HSE06 hybrid DFT run on In3GaPAs3 (P3m1) finished: calculated E_g = 0.52 eV
GLLB-SC run on BeZn3S2Se2 (Cmm2), +0.5% biaxial strain in the (001) plane finished: calculated E_g = 3.56 eV
MS1 run on SC16 aluminum arsenide finished: calculated E_g = 0.80 eV [experiment: AlAs (cubic, F-43m): band gap = 2.16 eV (indirect)]
r2SCAN meta-GGA run on boron subphosphide (B6P) (R-3m, rhombohedral) finished: calculated E_g = 2.68 eV [experiment: band gap = 3.35 eV]
DFT-LDA run on SrSiN2 (I-42d, tetragonal) finished: calculated E_g = 3.24 eV [experiment: SrSiN2 (P21/c): optical gap = 4.2 eV (roughly, at an unstated temperature)]
HSE06 hybrid DFT run on PbSnSr6NF (F-43m, cubic) finished: calculated E_g = 0.34 eV
DD-RSH-CAM run on carobbiite (potassium fluoride), (111) in-plane biaxial strain of -1.6% finished: calculated E_g = 12.55 eV [experiment: unstrained KF (Fm-3m): band gap = 10.5 eV]
HSE06 hybrid DFT run on Pb2SeTe (R3m, rhombohedral) finished: calculated E_g = 1.10 eV [experiment: PbSe0.5Te0.5 (alloy, Fm-3m): band gap = 0.3 eV (300 K, optical gap)]
ωB97X run on Hg4Mg2Se5S (Cm, monoclinic), (100) in-plane biaxial strain of +1.5% finished: calculated E_g = 5.23 eV
HISS run on Pt2K4Se3S (C2, monoclinic) finished: calculated E_g = 2.58 eV
HSE06 hybrid DFT run on Rb4AuI3 (rubidium gold iodide) (Cmmm, orthorhombic), pressure: 2 GPa finished: calculated E_g = 3.93 eV
HSE03 run on GeSi5 (Imm2, orthorhombic) finished: calculated E_g = 0.95 eV
DD-PBE0 run on PbK2GeBr6 (R3, rhombohedral), pressure: 3 GPa finished: calculated E_g = 2.95 eV
DD-r²SCANH run on MgCdZn2S4 (magnesium cadmium zinc sulfide) (P-42m, tetragonal), (001) in-plane biaxial strain of +2% finished: calculated E_g = 3.68 eV
r²SCAN+D3(BJ) run on Ca2LaSc intermetallic (P4mm, tetragonal) finished: calculated E_g = 0.00 eV
r2SCAN meta-GGA run on YCoIn5 intermetallic (P4/mmm, tetragonal) finished: calculated E_g = 0.00 eV
DFT-LDA run on Al3PAs2 (P3m1, trigonal), pressure: 1.5 GPa finished: calculated E_g = 1.21 eV
DFT-LDA run on GaB4As4Sb (I-4) finished: calculated E_g = 0.93 eV
DFT (PBEsol) run on Ga2AlK3Sb3H3 (Cm, monoclinic) finished: calculated E_g = 1.21 eV
HSE06 hybrid DFT run on Ga4P3As (P-43m, cubic), fixed Ga4P3Sb cell finished: calculated E_g = 1.83 eV [experiment: GaP0.75As0.25 (alloy, F-43m): band gap = 2.12 eV (300 K, indirect, single-crystal epitaxial film, optical measurement)]
HISS run on magnesium telluride (MgTe) (R3m, rhombohedral) finished: calculated E_g = 3.68 eV [experiment: MgTe (phase not stated): band gap = 3.49 eV]
MS-PBEl run on LaAuGa2 intermetallic (R-3m, rhombohedral) finished: calculated E_g = 0.00 eV
DFT (PBEsol) run on NaLi2InP2 (P-3m1) finished: calculated E_g = 0.43 eV
HSE06 hybrid DFT run on barium disulfide (BaS2) (I4/mcm, tetragonal), (001) in-plane biaxial strain of +1.5% finished: calculated E_g = 2.40 eV [experiment: BaS2 (C2/c): band gap = 2.7 eV (film, 295 K, optical transmission)]
HSE06 hybrid DFT run on Ag2NaKC4N4 (P2/m, monoclinic), pressure: 6 GPa finished: calculated E_g = 3.70 eV
BLYP+D3(BJ) run on Zn3S2Se (I-4m2, tetragonal), (100) in-plane biaxial strain of -1.5% finished: calculated E_g = 1.91 eV
r²SCAN50 run on sodium tin trichloride (NaSnCl3) (R3c, rhombohedral) finished: calculated E_g = 6.78 eV
HSE06 hybrid DFT run on Cu3RhAl4 (Cmmm) finished: calculated E_g = 0.00 eV
HSE06 hybrid DFT run on titanium mononitride (TiN) (R3m, rhombohedral) finished: calculated E_g = 0.00 eV [experiment: TiN (phase not stated): band gap = 0 eV (metallic, no gap)]
r²SCAN+D3(BJ) run on calcium tin oxide (CaSnO3) (R-3, rhombohedral) finished: calculated E_g = 3.85 eV [experiment: band gap = 4.4 eV (powder, optical absorption)]
optB86b-vdW run on ZnLaSn intermetallic (P4/nmm, tetragonal) finished: calculated E_g = 0.00 eV
AK13 run on CsHO (Cmc21, orthorhombic), (001) in-plane biaxial strain of +3% finished: calculated E_g = 6.22 eV